* CdPb2S2Se (C2, no. 5): SOGGA harmonic average of the effective mass of holes over crystal directions 0.250 m_0
* Pb2Bi2S5 (P3m1), P3m1 order with 21% unlike pairs: rev-vdW-DF2 mean atomic volume 25.9 Å³/atom
* HfZr3STe7 (P3m1): rev-vdW-DF2 computed E_gap 0.00 eV
* ordered Ca0.8Sr0.2Te (R-3m, no. 166): HSE06 computed lowest direct band-gap energy E_dir 3.373 eV
* V2WSi6 (C222): LDA density of states within about 0.2 eV of the Fermi energy 0.462 states/eV per atom
* Mg2Hg3Se4Te (Imm2): MACE-MPA-0 (machine-learned potential) bulk modulus B 38 GPa
* C16H6F4N2O2 (P2_1/c, no. 14), external pressure of 4 GPa: HISS computed lowest direct band-gap energy E_dir 1.893 eV
* CoLiSiZr (F-43m, no. 216): MACE-MPA-0+D3(BJ) (machine-learned potential) bulk modulus B 196 GPa
* Mo4RhPt2Ni (Amm2): r2SCAN a-axis lattice constant 4.451 Å, b lattice parameter 5.492 Å, lattice parameter c 9.543 Å, ρ 13.32 g/cc, avg. NN distance r_NN 2.712 Å
* AlB2Ga2N5 (R3m, no. 160), external pressure of 9 GPa: PBEsol harmonic average of the effective mass of holes over crystal directions 0.742 m_0
* Pb2S3Sn2Te (Pmm2, no. 25), ε_[100] = -1.2%, uniaxial: PET-OMat-S (machine-learned potential) mean atomic volume 28.4 Å³/atom
* VN (I41md): PET-OMAD-S (machine-learned potential) G_VRH 257.8 GPa, Young's modulus E in the Hill approximation 606.4 GPa, elastic constant C11 712.2 GPa, elastic constant C12 140.8 GPa, elastic constant C13 122.5 GPa, elastic constant C33 620.6 GPa; vs measured: VN (NaCl type, Fm-3m): shear modulus = 142 GPa; VN (cubic, Fm-3m): Young's modulus = 380 GPa (298 K)
* AsGaHNa (P6_3mc, no. 186): MACE-MPA-0 (machine-learned potential) (remark: without LO-TO splitting) ω_max(Γ) 1499 cm^-1
* Ge5TaTi4 (P4/mmm, no. 123): SCAN (remark: doubtful) real part of the complex refractive index at 193 nm 1.587
* Al5Rh4Ta (P4/mmm, no. 123): HSE06 (remark: doubtful: it includes the strain energy of another functional's geometry) formation energy -1.15 eV atom⁻¹
* C4HfMoTi2 (C2/m, no. 12), -0.75% equibiaxial strain in (001): r2SCAN density of states within about 0.2 eV of the Fermi energy 0.319 states/eV per atom, total energy per atom referenced to zero strain 2.411 meV atom⁻¹, mean biaxial stress (tension positive) -4.823 GPa
* Al2Li2S6Si (Cc, no. 9), constrained to the Li2Ga2SiS6 lattice: r2SCANh computed lowest direct band-gap energy E_dir 4.086 eV
* Cl3PbRb (I4/mcm, no. 140): MACE-MPA-0 (machine-learned potential) total-energy difference E − E_R-3c 4.53 meV atom⁻¹
* FeGaRu (P1, no. 1): PBEsol magnetic moment per atom 0.66 Bohr magnetons per atom
* CuBS2 (I-42d), +1.12% shear strain between [110] and [001]: WC computed lowest direct band-gap energy E_dir 1.609 eV; vs measured: CuBS2 (I-42d): optical gap = 3.61 eV (at an unstated temperature, by diffuse reflectance, on a powder)
* RaAgSCl (P4/nmm): r2SCAN bulk modulus B 41 GPa
* Hf2SSe7Ti2 (P3m1, no. 156): LDA (remark: doubtful: it includes the strain energy of another functional's geometry) formation energy -1.26 eV atom⁻¹
* 3R-MoSe2 (R3m, no. 160), ε_[0001] = -1%, uniaxial: HSE06+D3 computed E_gap 1.41 eV; vs measured: MoSe2 (3-layer polytype, R3m): optical gap = 1.51 eV (nanostructure, 2 layers, photoluminescence)
* NiPt2Si3Zr3 (P3m1, no. 156): PET-OMat-S (machine-learned potential) mean atomic volume 18.2 Å³/atom